Simulation summary

Formula; Symmetry; Case; experiment; Theory; Remark; Result
I2OTa; -; freestanding sheet; -; HISS; -; ionization energy 5.96 eV
Mg8SiSn3; Pm-3m; -; -; HISS; -; calculated smallest direct gap 0.501 eV
trigonal Ca2SnTe3; P-3m1, No. 164; (11-20) face, 6.7 Å slab; -; HISS; doubtful: it includes the strain energy of another functional's geometry; surface energy 0.63 J/m²
tetragonal AlMn2; I4/mmm, No. 139; rhenium replacing manganese, substituted fraction x = 1/18; -; r2SCAN meta-GGA; -; "lattice constant a 2.790 Å; lattice constant c 8.856 Å; mean distance from the doped site to its 8 nearest neighbours 2.479 Å; change in volume per atom 1.747 %"
stannite CdCu2GeTe4; -; titanium replacing copper, substituted fraction x = 1/8; -; PET-OMat-S (machine-learned potential); -; substitution energy 0.11 eV
cubic As3Ti4; I-43d, No. 220; scandium replacing titanium, substituted fraction x = 1/16; -; DFT-LDA; -; density of states within about 0.4 eV of the Fermi level 0.797 states/eV per atom
orthorhombic FeGeNb; Pnma, No. 62; (010) face, 7.6 Å slab; -; r2SCAN meta-GGA; -; surface energy 1.74 J/m²
orthorhombic Al2InN4Sc; Pmm2, No. 25; cadmium replacing aluminum (site 1 of 2), substituted fraction x = 1/8; -; r2SCAN meta-GGA; -; "lattice constant a 3.068 Å; lattice constant b 4.444 Å; lattice constant c 6.156 Å; mean distance from the doped site to its 6 nearest neighbours 2.272 Å; change in volume per atom 3.001 %"
monoclinic GeNa2O4Zn; Pc, No. 7; neutral oxygen self-interstitial, relative to the pure elements, supercell of 32 atoms; -; DFT (PBEsol); -; formation energy 1.39 eV
nickeline (nickel monoarsenide); P6_3/mmc, No. 194; neutral arsenic vacancy, 32-atom supercell, Ni-rich conditions; -; r2SCAN meta-GGA; -; formation energy 0.76 eV
Pb6Te3Se2S; Pmm2; -; -; PET-OMat-S (machine-learned potential); doubtful: the cell and its end members may not have kept one structure; energy of mixing from Pb2TeSe and Pb2TeS in the Pmmm structure 2.399 meV/atom
hexagonal CeNiZn; P-62m, No. 189; neutral nickel vacancy (6-fold site), relative to the pure elements, supercell of 27 atoms; -; PET-OMat-S (machine-learned potential); -; formation energy 1.11 eV
tetragonal NiY2Zn7; P-4m2, No. 115; -; -; HSE06 hybrid DFT; -; density of states within about 0.4 eV of the Fermi level 0.482 states/eV per atom
monoclinic Li2Na2O3SZr; Cm, No. 8; -; -; HSE06 hybrid DFT; -; volume 13.5 Å³ per atom
tetragonal CaIn7Pd2; I4/mmm, No. 139; (100) face, 4.6 Å slab; -; HSE12; -; work function 3.88 eV
monoclinic S2Te2Y3; C2/m, No. 12; (001) face, 21.5 Å slab; -; r2SCAN meta-GGA; -; work function 4.11 eV
TiSiO4; I41md; -; -; HSE06 hybrid DFT; -; calculated band gap 3.34 eV
Mg3Ga2Si3N8; P-4; neutral Mg vacancy (site 2 of 2), 32-atom cell; -; DFT (PBEsol); -; "net spin moment of the cell 2 μB; largest spin moment on one atom 0.336 μB"
IrAl3; P63/mmc; Cd substituting for Ir, 25% Cd; -; r2SCAN meta-GGA; doubtful: the cells may differ in a second way, such as a distortion that only some of them made, so their differences needn't come from the stated change; density of states within about 0.4 eV of the Fermi level 0.236 states/eV per atom
monoclinic calcium metastannate (CaSnO3); P2_1/c, No. 14; neutral oxygen vacancy (next to 2 Ca and 2 Sn), periodic cell with 40 atoms; undoped CaSnO3 (Pnma): band gap 4.6 eV (powder, diffuse reflectance); HSE06 hybrid DFT; -; "calculated widest gap near the Fermi level 2.590 eV; calculated gap between filled and empty levels 2.590 eV"
Y3ScIn2N6; Pmmm; -; -; DFT (PBEsol); -; "hole mass (harmonic mean over directions) 0.325 m_e; shear modulus (Hill average) 111.0 GPa; Young's modulus (Hill average) 275.2 GPa; highest zone-centre vibration of the computed cell 574.3 cm⁻¹; energy of mixing from YScN2 and YInN2 in the Pmmm structure 23.75 meV/atom; Poisson's ratio (Hill average) 0.239"
hexagonal BeNaSb; P6_3/mmc, No. 194; -; -; HSE06 hybrid DFT; -; "calculated widest gap near the Fermi level 1.494 eV; calculated gap between filled and empty levels 1.494 eV"
tetragonal AsAu5Mg; P4/mmm, No. 123; silver replacing gold (10-fold site), substituted fraction x = 1/20; -; r2SCAN+rVV10; -; density of states within about 0.4 eV of the Fermi level 0.342 states/eV per atom
rhombohedral C4Hf2NbTi; R3m, No. 160; -; -; HSEsol; -; density of states within about 0.2 eV of the Fermi level 0.188 states/eV per atom
AgGaP2S6; C2; -; -; rVV10; -; lowest optical phonon at the zone centre (negative if imaginary) 29.53 cm⁻¹
rhombohedral H4In4KRb3Sb4; R3m, No. 160; -; -; AM05; -; calculated band gap 0.78 eV
monoclinic SeTe3W2; P2/m, No. 10; -; -; r2SCAN+rVV10; -; electron effective mass 0.48 electron masses
Co4Ni; Immm; (010) surface, 5.2 Å film; -; HSE12s; -; calculated band gap 0.00 eV
tetragonal BaBi2Mg2; I4/mmm, No. 139; -; BaBi2Mg2 (P-3m1): volume 33.63 Å³/atom (diffraction); DFT (PBEsol); -; volume 31.5 Å³ per atom
monoclinic GeSi5Sn6; Pm, No. 6; neutral fluorine at an interstitial site, periodic cell with 24 atoms; -; optB88-vdW; -; density of states within about 0.4 eV of the Fermi level 0.195 states/eV per atom
Pt; Fm-3m; Nb substituting for Pt, 12.5% Nb; -; PBEsol+DMFT; -; "largest lasting moment of a d shell in the paramagnet 0.109 μB; largest instantaneous moment of a d shell 1.713 μB"
monoclinic Hf3S8Sr2; C2/m, No. 12; -; -; HSE06 hybrid DFT; -; "calculated widest gap near the Fermi level 2.636 eV; calculated gap between filled and empty levels 2.636 eV"